DFT results

Q: What does r2SCAN give for Y4Ir7Sn6 in Im-3m?
A: The optical absorption per unit volume of a small spherical particle in water between 400 and 700 nm is 9.1 μm²/μm³ and the optical absorption per unit volume of a small spherical particle in water between 700 and 1350 nm is 2.9 μm²/μm³.

Q: What does r²SCAN+U give for CaGe2VO6 in C2/c?
A: The mean atomic volume is 12.2 Å³ per atom.

Task: estimate the r2SCAN result for TlSmW2O8 in C2/c.
Answer: mean atomic volume 13.7 Å³ per atom
In experiments on it, the volume is 13.82 Å³/atom (diffraction).

Q: What does r2SCAN give for LaAl3Ge in I4mm?
A: The rigidity modulus is 28.5 GPa, the Young's modulus is 76.0 GPa, the Poisson's ratio is 0.33, the D_calc is 4.69 g/cm3, the bulk modulus is 74.6 GPa and the Ranganathan–Ostoja-Starzewski anisotropy index is 0.43.

Task: estimate the r²SCAN+rVV10 result for C13H14O3S2 in P21.
Answer: electron m* (∥ b) 5.6 m_0 and electron effective mass at 4° from c* 18 m_0

Task: estimate the r2SCAN result for ErFe4Al8 in I4/mmm.
Answer: electric field gradient V_zz at Fe -2.20 ×10²¹ V/m² and EFG asymmetry (Fe) 0.18

Task: estimate the r2SCAN result for LaFe3Al2 in P6/mmm.
Answer: interband ε_2 at 3 eV 12 and interband ε_2 at 5 eV 6.4

Task: estimate the r²SCAN+rVV10 result for K2NpPuTe4 in P2/m.
Answer: E_form -1.42 eV atom⁻¹

Task: estimate the r2SCAN result for Ba3InTe2O9 in P-3m1.
Answer: electric field gradient V_zz at In 2.21 ×10²¹ V/m², EFG asymmetry (In) 0.00, absolute value of eQV_zz/h at the indium nucleus 41.3 MHz, highest pure quadrupole resonance frequency of indium 6.89 MHz, electric field gradient V_zz at Te -3.31 ×10²¹ V/m² and EFG asymmetry (Te) 0.00

Q: What does r2SCAN give for Rh2Ir3Pt2 in Cmmm?
A: The avg. Bader charge (Rh) is 0.18 e, the avg. Bader charge (Ir) is 0.00 e and the avg. Bader charge (Pt) is -0.18 e.

Q: What does r²SCAN+rVV10 give for ZrGeCl6 in C2/m?
A: The theoretical bandgap is 2.58 eV.

Task: estimate the r²SCAN+rVV10 result for Ba2La3S6 in C2/m.
Answer: CIELAB lightness 42, CIE 1976 a* coordinate 4, b* value -8 and chroma in the CIE L*a*b* colour space 9

Q: What does r2SCAN give for Y6Al2Sn in Immm?
A: The DOS at the Fermi level (SOC included) is 0.68 per eV per atom.

Task: estimate the r2SCAN result for Y2Rh5AgGe2 in P4/mbm.
Answer: plasma energy 3.40 eV, rms Fermi velocity ⟨v_F²⟩^(1/2) 4.10 ×10⁵ m/s, product of electrical resistivity ρ and carrier mean free path λ 19.6 ×10⁻¹⁶ Ω m², plasma frequency along the direction where it is lowest 2.78 eV, max. plasma freq. 4.37 eV and product of resistivity and electron mean free path along the most favourable axis 12.3 ×10⁻¹⁶ Ω m²

Task: estimate the r²SCAN+rVV10 result for Li2Pb3Cl8 in C2/m.
Answer: theoretical E_g^dir (with SOC) 3.21 eV

Task: estimate the r²SCAN shifted to the HSE06 gap result for CsNa2CrH6 in Pnnm.
Answer: lowest photon energy with direct absorption coefficient α_dir ≥ 1 μm⁻¹ 4.61 eV, theoretical E_onset − E_g 0.59 eV, lowest photon energy with direct absorption coefficient α_dir ≥ 10 μm⁻¹ 5.18 eV, coefficient of direct absorption for 589 nm light 0.00 per μm and ideal solar cell efficiency for a 0.5 μm thick absorber with direct absorption only 0.0 %